Simulation summary

r²SCAN predicts that ScTiNi2Be18Si4 in I4/mcm, #140 has an elastic shear modulus of 120 GPa and a Young's modulus of 277 GPa.
r2SCAN+rVV10 gives Mg2HgCdTe4 in Pmn21 an average volume per atom of 34 Å^3/atom.
HSE06 gives K2LiSb3O9 in Pnn2, #34 an average volume per atom of 14 Å^3/atom.
r2SCAN+rVV10 predicts that NaIn4SnSb3 in P-43m, #215 has a magnetization M of 0.0 μ_B/atom.
r²SCAN predicts that La2BiS(10-11) in P63/mmc, #194 has a surface energy of 0.8 J m-2.
r2SCAN+rVV10 predicts that Sn2VO4F in P21/c, #14 has an E_form of -2.1 eV atom⁻¹.
r²SCAN predicts that strontium dibromide in P42/mnm, #136 has an average volume per atom of 39 Å^3/atom. Experimentally, SrBr2 (P4/n) has a volume of 32.22 Å³/atom (diffraction).
r²SCAN predicts that Sr2LaGaS5 in P21/c, #14 has an average volume per atom of 25 Å^3/atom.
r2SCAN+DMFT at 600 K with a fixed double counting predicts that TiNbMn4SnSb in P4/mmm (double counting: fixed, bands: r2scan, kelvin: 600) has a proportion of states on the magnetic ions at the poorer edge of the DMFT band gap, defined as 0 if the gap is absent or set by a broad band of 0.00 %.
r²SCAN predicts that Cu3GaO6 in Pnma, #62 has an E_form of -0.9 eV atom⁻¹.
r²SCAN predicts that Sc2NiCu in Amm2, #38 has an elastic shear modulus of 29 GPa and a Young's modulus of 78 GPa.
HSE06 gives ordered CsGe0.5Si0.5 in P23, #195 a calculated direct band gap of 2.02 eV and a calculated band-gap energy (incl. SOC) of 2.02 eV.